Computed values

Within r²SCAN, rhombohedral V3Mo2 (R-3m) (-1.5% uniaxial strain along [0001]) is found to have a volume of 14.1 Å³ per atom.
Within PET-OMAD-S (machine-learned potential), tetragonal Zr2Nb2CN3 (P4mm) is found to have a volume of 11.3 Å³ per atom.
Experiment gives Ga2O3 (C2/m) at ambient pressure a volume of 10.44 Å³/atom (273 K, diffraction). Within PET-OMat-S (machine-learned potential), δ-Ga2O3 (at 6 GPa) is found to have a volume of 10.1 Å³ per atom.
monoclinic ordered Ba0.5Sr1.5MgAs2 (Cm) (-0.75% uniaxial strain along [001]) was studied in PET-OMat-S (machine-learned potential), where its volume equals 30.3 Å³ per atom.
monoclinic Ca2VO3 (C2/m) was studied in HSEsol, where its volume equals 11.9 Å³ per atom.
KNa2VO4 (I-42m) (at 2.5 GPa) was studied in PET-MAD-S 1.6 (machine-learned potential), where its volume equals 14.1 Å³ per atom.
Within r²SCAN, monoclinic Ca3Sn2PbS6 (C2/m) is found to have a volume of 24.3 Å³ per atom.
monoclinic AgAl3 (P2/c) was studied in r²SCAN, where its volume equals 16.4 Å³ per atom.
Within r²SCAN, orthorhombic CsPO3 (Immm) is found to have a volume of 21.9 Å³ per atom.
Within rev-vdW-DF2, orthorhombic BaInSb (Cmc21) is found to have a volume of 38.7 Å³ per atom.
Experiment gives TiIr3 (Pm-3m) a volume of 14.21 Å³/atom (diffraction). Within PET-OMAD-S (machine-learned potential), L12 TiIr3 (Pm-3m) is found to have a volume of 14.1 Å³ per atom.
Within TM, MgGeSb2 (I-42d) is found to have a volume of 30.7 Å³ per atom.
Within HSE, BaSrAgBi (F-43m) (at 6 GPa) is found to have a volume of 30.5 Å³ per atom.
orthorhombic Zr4PtCu (Cmmm) was studied in GGA-PBEsol, where its volume equals 19.1 Å³ per atom.
Cs2AgCuTe2 (Amm2) was studied in GGA-PBEsol, where its volume equals 34.4 Å³ per atom.
As measured, unstrained SiO2 (P41212) has a volume of 14.27 Å³/atom (296 K, diffraction). Within PET-OMat-S (machine-learned potential), α-cristobalite SiO2 (+1% biaxial strain in the (100) plane) is found to have a volume of 15.6 Å³ per atom.